Calculations on V2O5·3H2O [C2] with r2SCAN+rVV10 yield an E_form of -1.67 eV per atom. Calculations on Y2NH3 [I-42d] with DFT-r2SCAN yield a volume per atom of 12.8 Å^3/atom. With DD-r2SCANH with spin-orbit coupling, we obtain for alpha-GaTe an excess of the smallest direct bandgap over the fundamental bandgap at the DD-r2SCANH level of 0.03 eV. Calculations on CsLi3Ba4As3 (cesium lithium barium arsenide) [P-6m2] with r2SCAN+rVV10 yield a magnetization M of 0.09 μB per atom. With r2SCAN+U, we obtain for the LiTiP2O7(001) surface [P21] an E_ads (H2O, metal/metalloid ion site) of -1.00 eV, an E_ads (NH3, metal/metalloid ion site) of -0.96 eV and a H2O adsorption energy minus NH3 adsorption energy on a metal/metalloid cation of -0.05 eV. With DFT-HSE06, we obtain for CoGaAl2O6 [Pc] a calculated minimum direct band gap of 4.00 eV and a calculated Eg (with SOC) of 3.95 eV. Calculations on the Cu2AlBTe4(101) surface [I-4] with DFT-r2SCAN yield an E_surf of 0.37 J/m^2. With DFT-HSE06, we obtain for RbCoSe2 [C2/c] a calculated minimum direct band gap of 1.61 eV. Calculations on Mg2As2O7 [P21] with DFT-r2SCAN yield a volume per atom of 11.9 Å^3/atom. In the lab, Mg2As2O7 (C2/m) shows a volume of 11.77 Å³/atom (diffraction). With DFT-r2SCAN, we obtain for La5Si4 [P41212] a shear modulus G of 29 GPa and a Young's modulus of 75 GPa. With DFT-r2SCAN, we obtain for Lu4Sc2Hf4C8Bi [P2/m] an E_form of -0.78 eV per atom. With r2SCAN+rVV10, we obtain for Na3VSe4 (sodium vanadium selenide) [P-421c] a magnetization M of 0.00 μB per atom. With DFT-r2SCAN, we obtain for the Ti6O2N(0001) surface [P-31m] an E_surf of 2.06 J/m^2. Calculations on BaPbSe2 (barium lead selenide) [P21/c] with HSEsol yield a volume per atom of 33.2 Å^3/atom. With r2SCAN+rVV10, we obtain for the Ba-Au-Bi compound Ba2Au2Bi [Immm] a degree of elongation of the equilibrium particle shape of 1.01, a flatness of the equilibrium crystal shape of 1.21, a fraction of the Wulff shape covered by the predominant {hkl} family of 36 %, a surface energy weighted by Wulff facet area fractions of 0.61 J/m^2, a formation energy ΔEf for a 5 nm crystallite of -0.720 eV per atom and a sphericity of the Wulff shape of 0.95. With DFT-r2SCAN, we obtain for the Lu-Ni-Al compound LuNiAl4 [Cmcm] a shear modulus G of 67 GPa and a Young's modulus of 166 GPa. Calculations on the Zr-Au compound ZrAu3 [Pmmn] with DFT-r2SCAN yield a magnetization M of 0.00 μB per atom. With r2SCAN+rVV10, we obtain for CaSn(BO3)2 [R-3] a calculated minimum direct band gap of 5.12 eV. Calculations on YTa3O9 [P21/m] with DFT-r2SCAN yield a D_calc of 8.01 g/cc, a formation energy with respect to competing phases of 1 meV atom⁻¹ and a cohesive energy of 7.43 eV per atom. Calculations on K5Pd7Sc5Te19 (potassium palladium scandium telluride) [Pm] with r2SCAN+rVV10 yield an E_form of -0.95 eV per atom. With r2SCAN+rVV10, we obtain for V2Se9 (vanadium selenide) [C2/c] a magnetization M of 0.00 μB per atom. Calculations on KLaTh2Te4 (potassium lanthanum thorium telluride) [R-3m] with DFT-PBEsol yield a D_calc of 7.19 g/cc, a formation energy with respect to competing phases of 56 meV atom⁻¹ and a Fermi-level density of states of 0.59 per eV per atom. Calculations on S-site P in K2PdSi5S12 [P4/mbm] with DFT-r2SCAN yield an acceptor-related photoluminescence bandwidth (room temperature) of 0.37 eV. Calculations on Pb26BeS27 (lead beryllium sulfide) [I4/mmm] with r2SCAN+rVV10 yield an E_form of -0.65 eV per atom.